[DFT (PBEsol)] MgZn2O3 (Cm), +3.6% biaxial strain in the (100) plane, other dimensions held: mean electron mass = 0.20 electron masses
[DFT (PBEsol)] ordered In₀.₅Ga₀.₅Sb (P3m1, No. 156), +2% [11-20] uniaxial strain: mean transverse strain = -0.514 %
[DFT-LDA] HfMoO5 (I4mm) (remark: doubtful: it includes the strain energy of another functional's geometry): energy of formation = -2.72 eV per atom
[DFT (PBEsol)] Hf₂SiN₄ (Fd-3m, No. 227), using the Ge₂SiN₄ cell parameters: density of states within about 0.4 eV of the Fermi level = 0.188 states/eV per atom, shear modulus (Hill average) = 138.2 GPa, Young's modulus (Hill average) = 381.2 GPa, elastic constant C11 = 691.5 GPa, elastic constant C12 = 440.6 GPa, elastic constant C44 = 147.5 GPa
[PET-OMAD-S (machine-learned potential)] AuB₃P₃ (Pm, No. 6): lowest optical phonon at the zone centre (negative if imaginary) = -127.2 cm⁻¹
[DFT (PBE)] TiSi (Cmmm, No. 65), biaxial ε∥ = -1%, (001) plane (remark: without LO-TO splitting): top optical phonon = 353 cm⁻¹
[r2SCAN meta-GGA] MnFeCl₄, 2D form: work function = 5.30 eV
[GFN1-xTB (tight binding)] Mo₃ReS₆Se₂ (Cm, No. 8), applied [100]–[010] shear of +3%: calculated band gap = 0.00 eV
[PET-OMat-S (machine-learned potential)] NbSiC₂ (P3m1, No. 156): energy of formation = 0.06 eV per atom
[HSE06@PBE] Ba₂SiGeF₁₂ (C2/m, No. 12): calculated smallest direct gap = 8.534 eV
[PBE+U] La₄AgCoO₈ (Cmmm, No. 65): lattice constant a = 5.631 Å, lattice constant b = 12.84 Å, lattice constant c = 5.673 Å
[DFT (PBE)] Sn2ZrTiO6 (Amm2), +0.75% biaxial strain in the (001) plane: volume = 14.3 Å³ per atom
[DFT (PBE)] MgPb₄SSe₄ (I4mm, No. 107): energy of formation = -0.66 eV per atom
[DFT (PBE)] B2 LaHg: volume = 30.0 Å³ per atom [measured: volume = 28.85 Å³/atom (diffraction)]
[DFT (PBEsol)] In₂AlAs₃ (P3m1, No. 156): lattice constant a = 4.204 Å, lattice constant c = 10.29 Å, density = 5.073 g/cm³, mean distance to the nearest neighbour = 2.540 Å, shortest distance from In to its first shell of neighbours = 2.601 Å, longest distance from In to its first shell of neighbours = 2.638 Å
[GFN1-xTB (tight binding)] Ga₃Al₂PAs₄ (R3m, No. 160): bulk modulus = 63 GPa
[DFT (PBEsol)] cubic ZrO₂ (Fm-3m, No. 225), under 12 GPa: volume = 10.3 Å³ per atom [measured: ZrO2 (Fm-3m) at ambient pressure: volume = 10.99 Å³/atom (diffraction)]
[PBEsol+D3(BJ)] chalcopyrite ZnSnAs2 (I-42d) (remark: doubtful: the gap is so narrow that the bands may be crossed or inverted): calculated smallest direct gap = 0.042 eV [measured: band gap = 0.73 eV (chalcopyrite, 300 K)]
[DFT (PBE)] ordered Mo₀.₅W₀.₅Te₂ (P-6m2, No. 187) (remark: doubtful: it includes the strain energy of another functional's geometry): energy of formation = -0.18 eV per atom
[WC] MgSc₂Si₂ (P4mm, No. 99) (remark: doubtful: it includes the strain energy of another functional's geometry): energy of formation = -0.04 eV per atom
[r2SCAN+D3(BJ)] orthorhombic SiSe₂ (Ibam, No. 72), biaxial ε∥ = +1.5%, (001) plane: hole mass (harmonic mean over directions) = 1.401 m_e, energy relative to the unstrained cell = 0.783 meV/atom, mean in-plane stress, positive in tension = 0.339 GPa
[r2SCAN+rVV10] ordered In₀.₂Al₀.₈Sb (R3m, No. 160), under 2 GPa: hole mass (harmonic mean over directions) = 0.215 m_e
[revPBE] Ga₅BP₆ (Cm, No. 8): mean electron mass = 0.31 electron masses
[DFT-LDA] TaMoSe₄ (P-6m2, No. 187) (remark: doubtful: it includes the strain energy of another functional's geometry): energy of formation = -0.76 eV per atom